Simulation summary

We ran MACE-MPA-0 (machine-learned potential) on ScInAl2O6 (#164) (remark: without LO-TO splitting) and found that its ω_max(Γ) is 738 cm^-1.

We ran optB88-vdW on body-centered cubic niobium and found that its elastic modulus C44 is 5.88 GPa, its Hill-averaged Poisson ratio is 0.453, its v_L (polycrystal) is 4.790 km s⁻¹, its speed of sound (shear waves, polycrystal) is 1.405 km s⁻¹ and its elastic-constant Debye temperature T_D is 181.4 K. Measurements on it find a C44 of 28.7 GPa (single crystal, 300 K), a Poisson's ratio of 0.397 (bcc), a longitudinal speed of sound of 5.06 km/s, a transverse speed of sound of 2090 m/s and a Debye temperature of 275 K (compiled low-temperature limit).

We ran DFT (PBEsol) on CoPtFe (#107) and found that its total magnetic moment per atom is 1.64 μB per atom.

When Fe2CoNi (#47) is calculated with DFT (PBEsol), the lattice constant a is 2.474 angstrom, the b-axis lattice constant is 3.492 angstrom, the cell length c is 4.979 angstrom, the ρ_calc is 8.854 g cm⁻³ and the mean nearest-neighbour distance is 2.472 angstrom.

We ran MACE-MPA-0 (machine-learned potential) on Ti4Si3Ge (#69) (remark: without LO-TO splitting) and found that its ω_max(Γ) is 377 cm^-1.

We ran DFT (PBEsol) on Sb3InO4Se2 (#38) (external pressure of 8 GPa) and found that its density of states N(E) averaged over approximately E_F ± 0.2 eV is 0.077 states/eV per atom.

When CdGeS2 (#140) ((001) plane strained biaxially by +3.6%) is calculated with rev-vdW-DF2, the V/N is 27.7 Å3/atom.

When α-CsSnI3 (Pm-3m) (+1.6% uniaxial strain along [001], other dimensions held) is calculated with r2SCAN meta-GGA, the elastic strain energy is 1.532 meV atom⁻¹ and the σ (uniaxial, tension positive) is 0.610 GPa.

We ran r2SCAN meta-GGA on dicopper tin trisulfide (#8) (-1% uniaxial deformation along [100]) and found that its density of states N(E) averaged over approximately E_F ± 0.4 eV is 0.323 states/eV per atom, its elastic strain energy is 0.387 meV atom⁻¹ and its σ (uniaxial, tension positive) is -0.570 GPa.

When W5Co3Pt2 (P4/mmm) (+3% shear strain between [001] and [100]) is calculated with DFT (PBE), the computed bandgap energy is 0.00 eV.

When GaAl2AsSb2 (#156) ((11-20) plane strained biaxially by -2%) is calculated with PET-MAD-S 1.6 (machine-learned potential), the elastic strain energy is 8.133 meV atom⁻¹ and the average in-plane normal stress (+ tensile, − compressive) is -2.446 GPa.

When CuAu-ordered InGaSb2 (P-4m2) is calculated with PET-OMat-S (machine-learned potential), the V/N is 33.2 Å3/atom.

We ran HSE06 hybrid DFT on trigonal lithium niobate and found that its computed bandgap energy is 4.87 eV. In experiments on it, the optical gap is 3.7 eV (single crystal).

When CrMn2GaN (Pmm2) is calculated with PW91 (remark: doubtful: it includes the strain energy of another functional's geometry), the formation enthalpy is -0.27 eV per atom.

We ran DFT (PBEsol) on W2AuAl5 (P4/mmm) (at 15 GPa) and found that its computed bandgap energy is 0.00 eV.

We ran DFT (PBE) on GeSi5 (P3m1) and found that its CBM effective mass is 0.30 mₑ.

We ran DFT-LDA on ScTaV2Re2 (#44) and found that its formation enthalpy is -0.28 eV per atom.

When PbSn3O4 (Cm) (at 1 GPa) is calculated with GLLB-SC, the CBM effective mass is 0.32 mₑ.

When Cs2PdF6 (#225) (same cell size and shape as Rb2PdF6) is calculated with HSE06@PBE, the computed minimum direct band gap is 4.486 eV.

When InB2Sb3 (P3m1) (at 1.5 GPa) is calculated with DFT-LDA (remark: doubtful), the density of states N(E) averaged over approximately E_F ± 0.2 eV is 0.355 states/eV per atom.

When strontium cerate (#156) ((0001) plane strained biaxially by -4.5%) is calculated with DFT (PBE), the lattice constant a is 3.688 angstrom, the cell length c is 6.366 angstrom, the ρ_calc is 6.106 g cm⁻³, the mean nearest-neighbour distance is 2.290 angstrom, the shortest Ce–neighbor distance in the first coordination shell is 2.193 angstrom and the maximum first-shell bond length around cerium is 2.507 angstrom. Experimentally, unstrained SrCeO3 (monoclinic perovskite) has a density of 5.765 g/cm³ (theoretical density).

We ran r²SCAN+rVV10 on Sc3InAlN5 (#8) and found that its hole effective mass m_h* harmonically averaged over directions is 0.531 mₑ.

We ran DFT (PBEsol) on NiSbSe4 (#10) ((001) plane strained biaxially by +0.75%) and found that its lattice constant a is 5.170 angstrom, its b-axis lattice constant is 3.752 angstrom, its cell length c is 6.471 angstrom, its ρ_calc is 6.568 g cm⁻³, its mean nearest-neighbour distance is 2.491 angstrom and its shortest Ni–neighbor distance in the first coordination shell is 2.425 angstrom.

We ran DFT (PBEsol) on NaHZnSiO4 (#19) and found that its V/N is 11.5 Å3/atom.